Li3AgLu4Se8 (P-3m1)
functional: PBEsol
mean atomic volume: 21.7 Å³/atom

In2CdTe2 (P21/m)
functional: LDA
mean density of states in a window of roughly ±0.2 eV centred on E_F: 0.361 states/eV per atom

MgMnCu4Cd2 (P4/mmm)
functional: PET-OMat-S (machine-learned potential)
ΔH_f: 0.04 eV per atom

CrCu5 (Cmmm)
functional: PET-OMat-S (machine-learned potential)
ΔH_f: 0.15 eV per atom

Ag2Te3 (Immm)
functional: r²SCAN+SOC
mean density of states in a window of roughly ±0.2 eV centred on E_F: 0.274 states/eV per atom

Ti6O (P-31c), +2.4% biaxial strain in the (10-10) plane
functional: r2SCAN
mean density of states in a window of roughly ±0.4 eV centred on E_F: 0.794 states/eV per atom
strain energy E_s: 9.370 meV per atom
mean in-plane stress (negative in compression): 4.683 GPa

AuSbAs (P2_13)
functional: r2SCAN
spectral reflectance at 589 nm: 60.17 %
589 nm refractive index: 3.842
k (589 nm): 3.891
193 nm refractive index: 1.138
k (193 nm): 2.003

RbLiPtF6 (P312)
functional: LDA
remark: doubtful
m_e*: 5.95 m0

silver aluminum disulfide (P3m1), uniaxial strain ∥ [11-20]: -1%
functional: GLLB-SC
computed bandgap: 3.10 eV
measured: unstrained AgAlS2 (I-42d): band gap 3.13 eV (single crystal, room-temperature gap)

TaWCo3Al3 (Pmm2)
functional: AM05
mean density of states in a window of roughly ±0.2 eV centred on E_F: 0.848 states/eV per atom
spin polarisation of the electronic states near the Fermi level: 0.10 %
largest on-site spin moment: 0.101 μ_B

Pt3In (I4/mmm)
functional: HSE06
mean density of states in a window of roughly ±0.2 eV centred on E_F: 0.557 states/eV per atom
Fermi-surface average of v_F: 5.177 10⁵ m/s
Hill-averaged shear modulus G_H: 48.41 GPa
polycrystalline Young's modulus (Hill): 134.9 GPa
stiffness matrix element C11: 258.9 GPa
stiffness matrix element C12: 164.9 GPa

Ni3AuZn (C2/c)
functional: PET-OMat-S (machine-learned potential)
lowest optical phonon frequency at Γ (imaginary shown as negative): 65.64 1/cm